Compound  Symmetry  Case  Method  Remark  Result  measured
hafnium titanium selenide Hf2TiSe6  -  2D sheet  DFT (PBEsol)  -  electron work function 5.25 eV  -
Ce-Ir compound CeIr5  P6/mmm, no. 191  -  r²SCAN+SOC  -  volume 17.4 Å³ per atom  volume 17.43 Å³/atom (diffraction)
Al2TeSe  P4/mmm, no. 123  -  PET-MAD-S 1.6 (machine-learned potential)  without LO-TO splitting  ω_max(Γ) 199 1/cm  -
Ga3PAs2  I-4m2, no. 119  -  PBE+D3(BJ)  -  ΔE_f -0.32 eV/atom  -
copper cadmium arsenide CuCd4As3  P-6m2, no. 187  0.5 GPa  DFT (PBEsol)  -  volume 21.0 Å³ per atom  -
titanium niobium molybdenum silicide TiNbMoSi6  P2, no. 3  (001) in-plane biaxial strain of +1.2%  WC  -  mean density of states in a window of roughly ±0.2 eV centred on E_F 0.337 states/eV per atom; energy relative to the unstrained structure 5.345 meV/atom; ⟨σ_∥⟩ (tension positive) 5.069 GPa  -
Na5CoSO2  P4/mmm  -1.5% biaxial strain in the (001) plane, other dimensions held  revTPSS  -  net magnetization 0.22 μB per atom  -
In5AlSb2As4  Pmm2, no. 25  -  DFT (r2SCAN)  -  ΔE_f -0.35 eV/atom  -
Cu-Al compound CuAl  P-6m2, no. 187  uniaxial [0001] strain of -2.25%  EAM (force field)  without LO-TO splitting  ω_max(Γ) 308 1/cm  -
yttrium aluminum oxide Y3AlO6  R3, no. 146  uniaxial [11-20] strain of -3.6%  PET-MAD-S 1.6 (machine-learned potential)  -  energy relative to the unstrained structure 10.16 meV/atom; tension-positive uniaxial stress -6.737 GPa  -
scandium indium gallium oxide ScInGa2O6  P-3m1, no. 164  -  DFT (PBE)  -  CBM effective mass 0.30 m_0  -
W2S3Se  P-3m1, no. 164  P-3m1 atomic arrangement with 20% mixed pairs  PET-MAD-S 1.6 (machine-learned potential)  doubtful: it includes the strain energy of another functional's geometry  E − E(P3m1 ordering) -0.678 meV/atom  -